Computed values

Compound & Space group & Case & Functional & Result & measured \\
\hline
GaAl$_2$N$_3$ & I4/mmm & uniaxial strain ε = +2% along [100] & DFT-PBEsol & theoretical minimum direct energy gap 3.058 eV & GaAl2N3 (alloy, P63mc): band gap = 4.87 eV (film, optical transmittance and reflectance) \\
NaInSe$_2$ & R$\bar{3}$m & at a pressure of 2 GPa & DFT-PBEsol & elastic constant C$_{33}$ 70.81 GPa; elastic constant C$_{44}$ 28.84 GPa; Poisson's ratio ν$_H$ in the Hill approximation 0.263; isotropic aggregate V$_P$ 4.083 km s⁻¹; speed of sound (shear waves, polycrystal) 2.316 km s⁻¹; Debye characteristic temperature from elastic data 270.5 K & - \\
B3N2P & I-4m2 & - & DFT-PBE & formation energy -0.50 eV/atom & - \\
wurtzite gallium nitride & - & ε$_{biax}$ = -1.6% in the (11$\bar{2}$0) plane & DFT-PBEsol & G$_H$ 106.7 GPa; E$_{VRH}$ 273.4 GPa; E(ε) − E(0) 7.868 meV/atom; Poisson's ratio ν$_H$ in the Hill approximation 0.281; isotropic aggregate V$_P$ 7.491 km s⁻¹ & unstrained GaN (P63mc): shear modulus = 123 GPa (isotropic average of measured elastic constants), Young's modulus = 295 GPa (nanoindentation), Poisson's ratio = 0.18 (single crystal, 298 K), longitudinal speed of sound = 7.8 km/s (from the single-crystal elastic constants) \\